[vdW-DF] LiScSn2O6 (space group R3): volume = 12 A^3/atom
[MS-B86bl] Ta3NbCo8Ga4 (space group Pm-3m), AFM, alternating (110) planes (remark: doubtful: it includes the strain energy of another functional's geometry): energy relative to the ferromagnetically initialized state = 164.3 meV per Co atom
[r2SCAN] NaSrFe2F7 (space group Imma): net magnetic moment μ = 0.0 μB per atom
[BEEF-vdW] TaCu5 (space group P-62m): formation enthalpy = 0.1 eV atom⁻¹
[PET-OMAD-S (machine-learned potential)] 4H-SiC (space group P6_3mc), initial space group P63mc, form 2: energy difference ΔE with respect to the R3m phase = -0.38 meV atom⁻¹
[PBEsol+DMFT] DyFe3B2 (space group P6/mmm), strained +4.5% in shear between [11-20] and [0001] (remark: 4f levels left out): calculated energy gap = 0.0 eV
[vdW-DF] KYHfTiO6 (space group F-43m): calculated energy gap = 2.3 eV
[evGW0@r²SCAN] C2INO (space group P-1): calculated energy gap = 5.1 eV
[PBEsol] ZrScB4 (space group P6/mmm): N(E) within ~0.2 eV of EF = 0.240 states/eV per atom
[rev-vdW-DF2] SnZnSe2 (space group P3m1) (remark: without LO-TO splitting): ω_max(Γ) = 246 cm-1
[LDA] ZrAgF6 (space group Fm-3m): N(E) within ~0.2 eV of EF = 0.714 states/eV per atom
[HSE06] SrAg2SeTe (space group P3m1), -1.5% (10-10) biaxial strain: calculated energy gap = 1.2 eV
[MEAM (force field)] Mn4Co3Fe (space group P4/mmm): volume = 12 A^3/atom
[r2SCAN] V2MoO8 (space group C2/m), P = 6 GPa: volume = 12 A^3/atom; vs expt.: V2MoO8 (Cmm2) at ambient pressure: volume 13.18 Å³/atom (diffraction)
[PBEsol] RbIn2TiCl6 (space group R3), +0.75% (0001) biaxial strain: N(E) within ~0.2 eV of EF = 0.677 states/eV per atom, electron spin polarization in an energy window around EF = 100 %, highest spin moment of any atom = 0.871 μ_B, strain energy Es = 0.265 meV atom⁻¹, mean biaxial stress (tension positive) = 0.142 GPa
[PBEsol] BaAu2As2 (space group P2_1/m): volume = 22 A^3/atom